Simulation summary

Fr6Te2Se (space group Immm) | r²SCAN+rVV10 | d_NN(Fr–Se) 3.70 angstrom | d_NN(Fr–Te) 3.87 angstrom
HgNa2S2 (space group Pbca) | r²SCAN | mean Bader charge on sodium atoms 0.86 e | mean Bader charge on mercury atoms 0.40 e | mean Bader charge on sulfur atoms -1.06 e
AgLa5 (space group P4/mmm) | r²SCAN | G-modulus 16.6 GPa | elastic modulus (E) 42.1 GPa | Poisson's ratio 0.27 | density ρ 6.36 g/cm3 | bulk modulus −V(∂P/∂V) 30.2 GPa | universal anisotropy factor A_U 1.4
Pd4La2GeSb3 (space group P-4m2), 121Sb Mössbauer spectroscopy | r²SCAN | ⟨δ⟩ relative to InSb 1.44 mm/s
Na2MnRh2S6 (space group C2/m) | r²SCAN | compression modulus 54 GPa
gamma-CuTi-type AgTi | r²SCAN | absorption cross section per unit volume of a small sphere in water from 400 to 700 nm 16 μm²/μm³ | absorption cross section per unit volume of a small sphere in water from 700 to 1350 nm 3.4 μm²/μm³
β-NiZrH (space group Cmcm) | r²SCAN | spectral width of the hyperbolic regime 0.00 eV | average interband contribution to Im(ε) in the 800–2500 nm range 32
Ti2AuZn (space group Pmmm) | r²SCAN | absorption cross section per unit volume of a small sphere in water from 400 to 700 nm 18 μm²/μm³ | absorption cross section per unit volume of a small sphere in water from 700 to 1350 nm 6.3 μm²/μm³
CuPd6As (space group I4/mmm) | r²SCAN | D(E_F) 0.51 per eV per atom
Ti3Sb (space group I4/mcm) | r²SCAN | cell volume per atom 18 Å³ per atom; vs experiment: Ti3Sb (Pm-3n): volume = 17.76 Å³/atom (diffraction)
Ni7GeSi2 (space group I4/mmm) | r²SCAN | ⟨V_Bader⟩(Ni) 11.8 Å³ | ⟨V_Bader⟩(Ge) 12.9 Å³ | ⟨V_Bader⟩(Si) 10.6 Å³
ordered YGe0.5Si0.5 (space group Amm2) | r²SCAN | average interband contribution to Im(ε) in the 800–2500 nm range 17
AlMnOs2 (space group Fm-3m) | r²SCAN | absorption cross section per unit volume of a small sphere in water from 400 to 700 nm 7.8 μm²/μm³ | absorption cross section per unit volume of a small sphere in water from 700 to 1350 nm 2.9 μm²/μm³
SrSi2 (space group P4332) | r²SCAN | fraction of incident sunlight absorbed by an opaque specimen 52 % | fraction of daylight transmitted by a 10-nm-thick film 18 % | average interband contribution to Im(ε) in the 800–2500 nm range 4.6
Ba5Pd2Ga (space group I4/mcm) | r²SCAN | J_s 0.019 T | spin polarization at E_F 5 %
Ga2TaHf2 (space group P4/mbm) | r²SCAN | compression modulus 147 GPa